Calculations on rhombohedral AgNaClBr (R3m) with PBEsol yield an orientationally averaged effective hole mass (harmonic average) of 1.107 m_e.

With r²SCAN, we obtain for a sheet of VReS4 (-2% biaxial strain in its plane) (remark: doubtful) an orientationally averaged effective hole mass (harmonic average) of 1.545 m_e.

Calculations on monoclinic Sn3GeO8 (C2/m) (under biaxial strain of +3% in the (001) plane, other dimensions fixed) with PBEsol (remark: doubtful: the gap is so narrow that the bands may be inverted) yield an orientationally averaged effective hole mass (harmonic average) of 2.120 m_e.

Calculations on Sc3Al2InN6 (P-1) (P-1 order with 43% unlike pairs) with LDA yield an orientationally averaged effective hole mass (harmonic average) of 0.491 m_e.

Calculations on löllingite-type RuAs2 with r²SCAN yield an orientationally averaged effective hole mass (harmonic average) of 0.287 m_e.

With PBEsol, we obtain for rhombohedral Zn2HgCdTe4 (R3m) (+1.5% (0001) biaxial strain) (remark: doubtful: the gap is so narrow that the bands may be inverted) an orientationally averaged effective hole mass (harmonic average) of 0.063 m_e.

Calculations on trigonal InGa2N3 (P-3m1) with LDA (remark: doubtful) yield an orientationally averaged effective hole mass (harmonic average) of 0.649 m_e.

Calculations on orthorhombic Hf2SrBaO6 (Amm2) (-1% (001) biaxial strain) with LDA yield an orientationally averaged effective hole mass (harmonic average) of 1.182 m_e, a strain-induced change in total energy of 3.408 meV per atom and a ⟨σ∥⟩ (tension positive) of -3.801 GPa.

With PBEsol, we obtain for ilmenite SnCdO3 (R-3) (under biaxial strain of -1.5% in the (0001) plane, other dimensions fixed) (remark: doubtful) an orientationally averaged effective hole mass (harmonic average) of 2.346 m_e.

Calculations on monoclinic HfCdSi2O7 (C2) (-2.4% (100) biaxial strain) with PBE yield an orientationally averaged effective hole mass (harmonic average) of 1.895 m_e.

Calculations on tetragonal ReNaS4 (I4_1/amd) with PBEsol yield an orientationally averaged effective hole mass (harmonic average) of 0.640 m_e.

With PBEsol, we obtain for CdZnGe2O6 (R3) (remark: doubtful) an orientationally averaged effective hole mass (harmonic average) of 2.418 m_e.

Calculations on monoclinic Mo4SSe7 (Pm) (-1.5% (001) biaxial strain) with rev-vdW-DF2 yield an orientationally averaged effective hole mass (harmonic average) of 1.124 m_e, a strain-induced change in total energy of 6.658 meV per atom and a ⟨σ∥⟩ (tension positive) of -3.469 GPa.

With PBE+D3(BJ), we obtain for chalcopyrite AlCuS2 (+3% uniaxial deformation along [100]) an orientationally averaged effective hole mass (harmonic average) of 0.724 m_e. Experiment gives unstrained AlCuS2 (I-42d) a hole mass of 1.1 m_e (single crystal, heavy holes, topmost valence band V1, from exciton translation mass 1.0-1.3, exciton reflectivity analysis).

With PBE, we obtain for trigonal ZnCdTe2 (P3m1) an orientationally averaged effective hole mass (harmonic average) of 0.182 m_e.

Calculations on trigonal SnHf2S6 (P-3m1) with PBE+D3(BJ) yield an orientationally averaged effective hole mass (harmonic average) of 0.729 m_e.

Calculations on hexagonal AlGaIn2O6 (P-6m2) with revPBE+D3(BJ) (remark: doubtful) yield an orientationally averaged effective hole mass (harmonic average) of 2.012 m_e.

Calculations on orthorhombic Zr3HfO8 (Amm2) (+2.25% uniaxial deformation along [010]) with PBE (remark: doubtful) yield an orientationally averaged effective hole mass (harmonic average) of 1.335 m_e.

Calculations on an ultrathin sheet of ReMo2NbS8 (under an in-plane biaxial strain of +2%) with GFN1-xTB (tight binding) (remark: doubtful: the gap is so narrow that the bands may be inverted) yield an orientationally averaged effective hole mass (harmonic average) of 1.596 m_e.

With optB88-vdW, we obtain for hexagonal WSe2 (P6_3/mmc) (with the lattice vectors of WS2) an orientationally averaged effective hole mass (harmonic average) of 0.828 m_e, a modulus of rigidity (Hill average) of 67.52 GPa, a Young's modulus E in the Hill approximation of 168.9 GPa, a C11 of 274.8 GPa and a C12 of 68.04 GPa. In experiments on WSe2 (1H monolayer, P63/mmc), the hole mass is 0.4 m_e (monolayer, doped, scanning SET compressibility). In experiments on WSe2 (P63/mmc), the Young's modulus is 258.6 GPa (monolayer).

Calculations on orthorhombic BAl2PAs2 (Imm2) with PBEsol yield an orientationally averaged effective hole mass (harmonic average) of 0.250 m_e.

With WC, we obtain for tetragonal CaRb2H4 (I4/mmm) an orientationally averaged effective hole mass (harmonic average) of 1.357 m_e.

Calculations on monoclinic Al2GaScN4 (Pm) with PW91 (remark: doubtful) yield an orientationally averaged effective hole mass (harmonic average) of 1.528 m_e.

Calculations on rhombohedral ZrTiO4 (R-3m) (pressurized to 6 GPa) with LAK yield an orientationally averaged effective hole mass (harmonic average) of 0.655 m_e.

With r²SCAN, we obtain for monoclinic Mg4S3Te (Pm) (+2.25% uniaxial deformation along [010]) an orientationally averaged effective hole mass (harmonic average) of 0.752 m_e, a strain-induced change in total energy of 2.006 meV per atom and a uniaxial stress (+ tensile, − compressive) of 1.119 GPa.

Calculations on hexagonal Ba2H3NSe6 (P-62m) with PBE (remark: doubtful: the gap is so narrow that the bands may be inverted) yield an orientationally averaged effective hole mass (harmonic average) of 1.056 m_e.

Calculations on rhombohedral HfAl2CaO6 (R32) with r²SCAN yield an orientationally averaged effective hole mass (harmonic average) of 0.960 m_e.

With PBEsol, we obtain for monoclinic SnSiO4 (Pc) (+1% uniaxial deformation along [010]) (remark: doubtful) an orientationally averaged effective hole mass (harmonic average) of 5.202 m_e.

Calculations on monoclinic AlIn2ScN4 (Cm) with PBE (remark: doubtful) yield an orientationally averaged effective hole mass (harmonic average) of 1.227 m_e.

Calculations on Li8PbO6 (R-3) with PBE (remark: doubtful) yield an orientationally averaged effective hole mass (harmonic average) of 1.630 m_e.

With LDA, we obtain for monoclinic SnC3O8 (C2) an orientationally averaged effective hole mass (harmonic average) of 2.970 m_e.

Calculations on GeSi3O8 (C2) with LDA yield an orientationally averaged effective hole mass (harmonic average) of 2.041 m_e.